tetragonal CaCdO2 (space group P4/mmm, No. 123) by r2SCAN meta-GGA => r2SCAN gap without the coupling 1.01 eV [lab value: Cd0.5Ca0.5O (alloy, Fm-3m): optical gap 2.83 eV]
monoclinic YAuSe2 (space group Pc, No. 7) by r2SCAN meta-GGA => r2SCAN gap without the coupling 0.77 eV
rhombohedral AgInS2 (space group R-3m, No. 166) by r2SCAN meta-GGA => r2SCAN gap without the coupling 1.42 eV [lab value: AgInS2 (orthorhombic): band gap 1.98 eV (bulk value)]
monoclinic Ca2(C2O4)Cl2·2H2O (space group C2/m, No. 12) by r2SCAN meta-GGA => r2SCAN gap without the coupling 4.07 eV
orthorhombic K2ReN3 (space group Cmcm, No. 63) by r2SCAN meta-GGA => r2SCAN gap without the coupling 0.79 eV
monoclinic LiGaI4 (space group P21/c, No. 14) by r2SCAN meta-GGA => r2SCAN gap without the coupling 2.80 eV
trigonal K3CaMg2F9 (space group P-3m1, No. 164) by r2SCAN meta-GGA => r2SCAN gap without the coupling 7.86 eV
monoclinic MgSn2F6 (space group P21/c, No. 14) by r2SCAN meta-GGA => r2SCAN gap without the coupling 4.54 eV